Computed values

## BaMgTe2 (space group No. 8)
r²SCAN results
unit-cell parameter a: 7.791 Å
unit-cell edge length b: 4.500 Å
cell parameter along the c axis: 8.218 Å
D_calc: 5.064 g cm⁻³
mean nearest-neighbour distance: 3.147 Å
mean Te–neighbor distance (3 nearest neighbors): 3.052 Å

## InAlSeS (space group No. 156)
HSE06+D3 results
unit-cell parameter a: 3.781 Å
cell parameter along the c axis: 8.355 Å
D_calc: 4.059 g cm⁻³
mean nearest-neighbour distance: 2.480 Å
mean In–neighbor distance (4 nearest neighbors): 2.611 Å

## magnesium tetraphosphide (space group No. 14), at a pressure of 5 GPa
r²SCAN results
unit-cell parameter a: 5.029 Å
unit-cell edge length b: 4.980 Å
cell parameter along the c axis: 7.414 Å
D_calc: 2.685 g cm⁻³
mean nearest-neighbour distance: 2.235 Å
minimum first-shell coordination distance d_min of Mg: 2.558 Å
measured: MgP4 (CdP4 type, P21/c) at ambient pressure: density = 2.56 g/cm³ (powder, directly measured density); MgP4 (P21/c): a = 5.144, b = 5.085, c = 7.526 Å (on the paper's own axes)

## Ca6InGaO2 (space group No. 225), at a pressure of 1 GPa
r²SCAN results
unit-cell parameter a: 9.575 Å
D_calc: 3.458 g cm⁻³
mean nearest-neighbour distance: 2.592 Å
minimum first-shell coordination distance d_min of Ca: 2.394 Å
maximum distance from Ca to its first-shell neighbors: 2.394 Å
relative volume change: -1.732 %

## 2H-tungsten ditelluride (space group No. 194)
r²SCAN+rVV10 results
unit-cell parameter a: 3.545 Å
cell parameter along the c axis: 14.24 Å
D_calc: 9.405 g cm⁻³
mean nearest-neighbour distance: 2.726 Å
minimum first-shell coordination distance d_min of Te: 2.726 Å
maximum distance from Te to its first-shell neighbors: 2.726 Å
measured: WTe2 (orthorhombic, Pmn21): density = 9.44 g/cm³

## hafnium triselenide (space group No. 11), uniaxial strain ∥ [010]: -1.5%
r²SCAN+D3(BJ) results
unit-cell parameter a: 5.410 Å
unit-cell edge length b: 3.668 Å
cell parameter along the c axis: 9.498 Å
D_calc: 7.383 g cm⁻³
mean nearest-neighbour distance: 2.527 Å
minimum first-shell coordination distance d_min of Hf: 2.697 Å
measured: HfSe3 (P21/m): a = 5.379 Å (295 K, powder X-ray diffraction, on the paper's own axes)

## YPd (space group No. 63)
r²SCAN results
unit-cell parameter a: 3.714 Å
unit-cell edge length b: 10.49 Å
cell parameter along the c axis: 4.578 Å
D_calc: 7.276 g cm⁻³
mean nearest-neighbour distance: 2.909 Å

## Cs2Pb2Cl5Br (space group Amm2)
r²SCAN results
unit-cell parameter a: 5.745 Å
unit-cell edge length b: 11.44 Å
cell parameter along the c axis: 11.15 Å
D_calc: 4.249 g cm⁻³
mean nearest-neighbour distance: 3.013 Å
mean Cl–neighbor distance (2 nearest neighbors): 2.865 Å

## Ag2BiAsO6 (space group No. 5)
r²SCAN results
unit-cell parameter a: 5.380 Å
unit-cell edge length b: 9.152 Å
cell parameter along the c axis: 6.173 Å
D_calc: 7.200 g cm⁻³
mean nearest-neighbour distance: 1.974 Å
conventional-cell β: 115.3 degrees

## RuNi2Cu (space group No. 187), uniaxial strain ∥ [1-100]: -0.75%
r²SCAN results
unit-cell parameter a: 2.564 Å
cell parameter along the c axis: 8.117 Å
D_calc: 10.08 g cm⁻³
mean nearest-neighbour distance: 2.509 Å
minimum first-shell coordination distance d_min of Ru: 2.521 Å
maximum distance from Ru to its first-shell neighbors: 2.585 Å

## WMo2S5Te (space group No. 156)
rVV10 results
unit-cell parameter a: 3.277 Å
cell parameter along the c axis: 19.01 Å
D_calc: 6.232 g cm⁻³
mean nearest-neighbour distance: 2.478 Å

## SrAc2S2H4 (space group I4/mmm)
HSE06 results
unit-cell parameter a: 4.187 Å
cell parameter along the c axis: 19.50 Å
D_calc: 5.925 g cm⁻³
mean nearest-neighbour distance: 2.660 Å

## Zr2GaC (space group No. 12)
r²SCAN results
unit-cell parameter a: 5.770 Å
unit-cell edge length b: 3.331 Å
cell parameter along the c axis: 7.278 Å
D_calc: 6.503 g cm⁻³
mean nearest-neighbour distance: 2.466 Å
mean Ga–neighbor distance (12 nearest neighbors): 3.141 Å

## In2PAs (space group R3m), +3% biaxial strain in the (0001) plane
r²SCAN results
unit-cell parameter a: 4.375 Å
cell parameter along the c axis: 40.94 Å
D_calc: 4.927 g cm⁻³
mean nearest-neighbour distance: 2.605 Å
minimum first-shell coordination distance d_min of In: 2.565 Å
maximum distance from In to its first-shell neighbors: 2.666 Å

## Cu2ZnSnO4 (space group No. 12)
r²SCAN results
unit-cell parameter a: 11.70 Å
unit-cell edge length b: 3.159 Å
cell parameter along the c axis: 5.459 Å
D_calc: 6.269 g cm⁻³
mean nearest-neighbour distance: 1.894 Å
conventional-cell β: 99.78 degrees

## Sr3InO (space group No. 221)
r²SCAN results
unit-cell parameter a: 5.207 Å
D_calc: 4.630 g cm⁻³
mean nearest-neighbour distance: 2.819 Å

## Y2Ag2Se3S (space group Cm), at 2 GPa
r²SCAN results
unit-cell parameter a: 14.90 Å
unit-cell edge length b: 4.124 Å
cell parameter along the c axis: 7.029 Å
D_calc: 5.636 g cm⁻³
mean nearest-neighbour distance: 2.619 Å

## TiIr2Cu (space group No. 123)
r²SCAN results
unit-cell parameter a: 3.908 Å
cell parameter along the c axis: 3.587 Å
D_calc: 15.03 g cm⁻³
mean nearest-neighbour distance: 2.652 Å

## BaGa3Si (space group No. 107)
r²SCAN results
unit-cell parameter a: 4.644 Å
D_calc: 5.681 g cm⁻³

## Au2SbAsS4 (space group No. 1), biaxial ε_∥ = -1%, (010) plane
r²SCAN results
unit-cell parameter a: 5.613 Å
unit-cell edge length b: 6.458 Å
cell parameter along the c axis: 6.432 Å
D_calc: 5.717 g cm⁻³
mean nearest-neighbour distance: 2.304 Å
minimum first-shell coordination distance d_min of S: 2.277 Å

## In4SiGeS2Te4 (space group Amm2), at 1 GPa
PBEsol results
unit-cell parameter a: 5.873 Å
unit-cell edge length b: 5.862 Å
cell parameter along the c axis: 17.48 Å
D_calc: 6.262 g cm⁻³
mean nearest-neighbour distance: 2.742 Å
minimum first-shell coordination distance d_min of Si: 2.331 Å

## La2PtSi3 (space group No. 44)
r²SCAN results
unit-cell parameter a: 4.221 Å
unit-cell edge length b: 4.314 Å
cell parameter along the c axis: 14.40 Å
D_calc: 7.055 g cm⁻³
mean nearest-neighbour distance: 2.660 Å

## TaW2MoP4 (space group P-6m2)
r²SCAN results
unit-cell parameter a: 3.253 Å
cell parameter along the c axis: 12.89 Å
D_calc: 10.81 g cm⁻³
mean nearest-neighbour distance: 2.465 Å

## CaMgAg2 (space group C2/m)
r²SCAN results
unit-cell parameter a: 8.226 Å
unit-cell edge length b: 4.754 Å
cell parameter along the c axis: 5.430 Å
D_calc: 5.086 g cm⁻³
mean nearest-neighbour distance: 2.875 Å
mean Ag–neighbor distance (10 nearest neighbors): 3.031 Å

## SnPbGe3Si3 (space group No. 6)
r²SCAN results
unit-cell parameter a: 5.872 Å
unit-cell edge length b: 4.121 Å
cell parameter along the c axis: 8.244 Å
D_calc: 5.229 g cm⁻³
mean nearest-neighbour distance: 2.474 Å
conventional-cell β: 90.24 degrees

## Al3AsSb2 (space group No. 156), biaxial ε_∥ = -2.4%, (0001) plane
r²SCAN results
unit-cell parameter a: 4.153 Å
cell parameter along the c axis: 10.56 Å
D_calc: 4.204 g cm⁻³
mean nearest-neighbour distance: 2.540 Å
minimum first-shell coordination distance d_min of Sb: 2.601 Å
maximum distance from Sb to its first-shell neighbors: 2.666 Å

## digallium pentatelluride (space group No. 87), biaxial ε_∥ = -1.2%, (001) plane
r²SCAN results
unit-cell parameter a: 8.045 Å
cell parameter along the c axis: 6.945 Å
D_calc: 5.744 g cm⁻³
mean nearest-neighbour distance: 2.706 Å
minimum first-shell coordination distance d_min of Ga: 2.651 Å
maximum distance from Ga to its first-shell neighbors: 2.651 Å
measured: unstrained Ga2Te5 (I4/m): a = 7.913, c = 6.848 Å (X-ray diffraction); unstrained Ga2Te5 (tetragonal, I4/m): density = 5.85 g/cm³ (single crystal, directly measured density)

## BaAcO2Br (space group I4mm)
r²SCAN results
unit-cell parameter a: 4.285 Å
cell parameter along the c axis: 13.86 Å
D_calc: 6.215 g cm⁻³
mean nearest-neighbour distance: 2.701 Å
mean Br–neighbor distance (22 nearest neighbors): 4.056 Å

## PdPt2Bi2 (space group No. 166), biaxial ε_∥ = -1%, (0001) plane
r²SCAN results
unit-cell parameter a: 4.157 Å
cell parameter along the c axis: 21.24 Å
D_calc: 14.33 g cm⁻³
mean nearest-neighbour distance: 2.752 Å
minimum first-shell coordination distance d_min of Bi: 2.724 Å
maximum distance from Bi to its first-shell neighbors: 2.872 Å

## LiLuZn (space group P-62m)
r²SCAN results
unit-cell parameter a: 6.764 Å
cell parameter along the c axis: 4.528 Å
D_calc: 6.865 g cm⁻³
mean nearest-neighbour distance: 2.745 Å
mean Zn–neighbor distance (3 nearest neighbors): 2.690 Å

## HfSiC2 (space group No. 26), biaxial ε_∥ = -3.6%, (001) plane
HSE06 results
unit-cell parameter a: 3.219 Å
unit-cell edge length b: 5.940 Å
cell parameter along the c axis: 5.140 Å
D_calc: 7.792 g cm⁻³
mean nearest-neighbour distance: 1.924 Å
minimum first-shell coordination distance d_min of C: 1.845 Å

## MgCdZnS3 (space group No. 156), biaxial ε_∥ = -1.2%, (0001) plane
r²SCAN results
unit-cell parameter a: 3.930 Å
cell parameter along the c axis: 9.927 Å
D_calc: 3.730 g cm⁻³
mean nearest-neighbour distance: 2.400 Å
minimum first-shell coordination distance d_min of Cd: 2.504 Å
maximum distance from Cd to its first-shell neighbors: 2.529 Å